PBE+D3(BJ) run on monoclinic Hf₃TiS₈ (P2/m, #10) finished: volume per atom = 21 A^3/atom
MACE-MPA-0 (machine-learned potential) run on tetragonal Ba₂ScBiO₆ (P4/mmm, #123) finished: volume per atom = 16 A^3/atom
GGA-PBE run on zinc-blende ZnS (F-43m), -1.6% uniaxial strain along [001] finished: volume per atom = 20 A^3/atom [experiment: unstrained ZnS (F-43m): volume = 20.51 Å³/atom (diffraction)]
GFN1-xTB (tight binding) run on trigonal Co₂NiSi₆ (P3̄m1, #164), -1.2% equibiaxial strain in (112̄0) finished: volume per atom = 14 A^3/atom
WC run on tetragonal MoWO₆ (P4mm, #99), +2.4% equibiaxial strain in (110) finished: volume per atom = 15 A^3/atom
SevenNet-0 (machine-learned potential) run on NaNbO3 (P4mm) finished: volume per atom = 13 A^3/atom [experiment: NaNbO3 (Pbcm): volume = 11.89 Å³/atom (diffraction)]
MACE-MPA-0 (machine-learned potential) run on vanadium dioxide(B) (C2/m, #12), -1% [100] uniaxial strain finished: volume per atom = 12 A^3/atom [experiment: unstrained VO2 (C2/m): volume = 11.42 Å³/atom (diffraction)]
DFT-LDA run on tetragonal MgPb (P4/mmm, #123), +1.2% equibiaxial strain in (001) finished: volume per atom = 25 A^3/atom
SCAN run on tetragonal SnGeTe₂ (P4/mmm, #123), +3% equibiaxial strain in (001) finished: volume per atom = 31 A^3/atom
GGA-PBEsol run on orthorhombic NbCoCu (Imma, #74) finished: volume per atom = 13 A^3/atom
PBEsol+D3(BJ) run on rhombohedral InAlPAs (R3m, #160), +2% equibiaxial strain in (0001) finished: volume per atom = 24 A^3/atom
PBE+U run on Na3Mn2TaO6 (Fddd) finished: volume per atom = 12 A^3/atom